crystal	space group	system	method	remark	result	experiment
C6H10INO2	P-1	-	DD-r2SCANH	-	calculated smallest direct gap 6.674 eV	-
CoCr<sub>3</sub>	Pm-3n	-	GGA-PBEsol	-	net magnetic moment 0.34 μB per atom	-
Hf3Co2Ni2Si5	Pmm2	-	SevenNet-l3i5 (machine-learned potential)	-	volume 15.5 Å³ per atom	-
ordered Mg<sub>0.25</sub>Zn<sub>0.75</sub>Se	P-43m	-	G0W0+BSE	-	refractive index at 589 nm with excitons 2.653	-
Cs2Rb2Cu2PAs	Pm	-	PET-OMat-S (machine-learned potential)	-	bulk modulus 16 GPa	-
Au<sub>2</sub>Ni<sub>5</sub>FeN<sub>2</sub>	I4/mmm	-	v2-sregTM	-	net magnetic moment 0.39 μB per atom	-
Ta3Nb2C5	Immm	+2.25% biaxial strain in the (010) plane	r²SCAN	-	volume 11.6 Å³ per atom	-
Pd<sub>2</sub>USi<sub>2</sub>	I4/mmm	-	r²SCAN	-	volume 17.2 Å³ per atom	volume 17.67 Å³/atom (diffraction)
CuMoO<sub>4</sub>	Cmmm	-	r²SCAN	-	density of states within about 0.2 eV of the Fermi level 0.071 states/eV per atom; spin polarisation near the Fermi level -5.03 %; shear modulus (Hill average) 62.98 GPa; Young's modulus (Hill average) 159.4 GPa; largest spin moment on one atom 0.651 μB; Poisson's ratio (Hill average) 0.266	-
Sn<sub>2</sub>Cr	P6<sub>2</sub>22	(0001) plane strained biaxially by -1.5%	r²SCAN	doubtful	volume 22.1 Å³ per atom	unstrained Sn2Cr (Fddd): volume 19.60 Å³/atom (diffraction)
Cu3Ni3C2	R32	-	r²SCAN	doubtful: it includes the strain energy of another functional's geometry	formation energy 0.28 eV per atom	-
NiFeRh<sub>2</sub>Zr<sub>8</sub>	P42<sub>1</sub>2	(001) plane strained biaxially by -1.5%	r²SCAN	-	strain normal to the (001) plane 1.488 %	-